[DD-r2SCANH+SOC] monoclinic bismuth selenobromide (BiSeBr) in P21/m, #11, keeping the BiTeBr lattice: calculated minimum direct band gap = 2.093 eV [lab value: BiSeBr (Pnma): smallest direct gap = 1.54 eV (film, room-temperature photoluminescence peak)]